DFT results

Q: What does SevenNet-l3i5+D3(BJ) (machine-learned potential) give for a (100) slab of SrSiAs$_2$O$_8$ [C2/m] (11.8 Å slab)?
A: The surface energy is 1.7 J/m2.

Task: estimate the DFT (PBEsol) result for a (11$\bar{2}$0) slab of MoW$_2$TaN$_4$ [P$\bar{6}$m2] (5.7 Å slab).
Answer: surface energy 2.7 J/m2

Task: estimate the DFT (PBEsol) result for the (001) surface of MoCr [Fd-3m] (12.0 Å film) (remark: doubtful).
Answer: surface energy 3.5 J/m2

Q: What does PET-OMat-S (machine-learned potential) give for a (11$\bar{2}$0) slab of CuNiF$_6$ [R$\bar{3}$] (4.9 Å slab)?
A: The surface energy is 0.5 J/m2.

Q: What does HSE12s give for a (001) slab of PtIr$_2$ [Cmcm] (9.6 Å slab) (remark: doubtful: it includes the strain energy of another functional's geometry)?
A: The surface energy is 2.9 J/m2.

Q: What does hybrid DFT (HSE06) give for a (110) slab of PdRb$_2$Cl$_3$I [Amm2] (10.3 Å slab)?
A: The surface energy is 0.2 J/m2.

Task: estimate the mBEEF result for a (100) slab of AlCa$_2$F$_8$ [C2/m] (4.4 Å slab) (remark: doubtful: it includes the strain energy of another functional's geometry).
Answer: surface energy 0.7 J/m2

Task: estimate the WC result for the (111) surface of Na [Im-3m] (19.3 Å film) (remark: doubtful: it includes the strain energy of another functional's geometry).
Answer: surface energy 0.3 J/m2
In the lab, Na (Im-3m) shows a mean surface energy of 0.234 J/m² (estimated from the liquid's surface energy at the melting point).

Q: What does PET-MAD-S 1.6 (machine-learned potential) give for the (100) surface of ScPdAuAg [I-4m2] (4.0 Å film)?
A: The surface energy is 1.3 J/m2.

Q: What does DFT (r2SCAN) give for the (010) surface of NiAgIn2 [Imm2] (4.3 Å film) (remark: doubtful: the cells may differ in a second way, such as a distortion that only some of them made, so their differences needn't come from the stated change)?
A: The surface energy is 0.9 J/m2.

Task: estimate the r2SCAN+rVV10 result for a (110) slab of Pd$_4$RhCa$_5$ [P4/mmm] (9.9 Å slab).
Answer: surface energy 1.0 J/m2

Task: estimate the r2SCAN+rVV10 result for a (10$\bar{1}$1) slab of Co$_6$W$_7$ [R$\bar{3}$m] (12.2 Å slab) (remark: doubtful: it includes the strain energy of another functional's geometry).
Answer: surface energy 4.0 J/m2

Task: estimate the DFT (r2SCAN) result for a (010) slab of SnCdAsSb [Cc] (4.5 Å slab).
Answer: surface energy 0.4 J/m2

Task: estimate the GAM result for a (001) slab of Al$_8$Ti [I4/mmm] (3.9 Å slab) (remark: doubtful: it includes the strain energy of another functional's geometry).
Answer: surface energy 2.1 J/m2

Task: estimate the WC result for a (010) slab of In$_3$PSb$_2$ [Cm] (6.7 Å slab) (remark: doubtful: it includes the strain energy of another functional's geometry).
Answer: surface energy 0.5 J/m2

Task: estimate the MACE-MPA-0 (machine-learned potential) result for a (100) slab of SnS [I4/m] (11.1 Å slab).
Answer: surface energy 0.0 J/m2

Q: What does hybrid DFT (HSE06) give for a (100) slab of Pd$_2$CaPAs [I4mm] (4.2 Å slab) (remark: doubtful: it includes the strain energy of another functional's geometry)?
A: The surface energy is 0.8 J/m2.

Q: What does hybrid DFT (HSE06) give for a (001) slab of AlGaHf [P4/nmm] (20.9 Å slab) (remark: doubtful: it includes the strain energy of another functional's geometry)?
A: The surface energy is 1.6 J/m2.

Q: What does r2SCAN+D3(BJ) give for the (110) surface of RbSiH3 [P21/m] (14.0 Å film)?
A: The surface energy is 0.2 J/m2.

Q: What does rMS-RPBEl give for a (11$\bar{2}$0) slab of Al$_2$AgAu$_2$Ca [P$\bar{3}$m1] (6.6 Å slab) (remark: doubtful: it includes the strain energy of another functional's geometry)?
A: The surface energy is 1.0 J/m2.

Q: What does DFT (PBEsol) give for a (100) slab of Hf$_2$Te [C2/m] (7.5 Å slab)?
A: The surface energy is 1.0 J/m2.

Q: What does r2SCAN+rVV10 give for a (11$\bar{2}$0) slab of NbZr$_3$N$_4$ [R$\bar{3}$m] (4.8 Å slab)?
A: The surface energy is 3.0 J/m2.

Task: estimate the hybrid DFT (HSE06) result for a (110) slab of TiWO$_4$ [I4$_1$md] (7.1 Å slab) (remark: doubtful: it includes the strain energy of another functional's geometry).
Answer: surface energy 0.8 J/m2

Task: estimate the PET-OMat-S+D3(BJ) (machine-learned potential) result for a (100) slab of ZnAgPS$_4$ [I$\bar{4}$] (14.2 Å slab).
Answer: surface energy 0.4 J/m2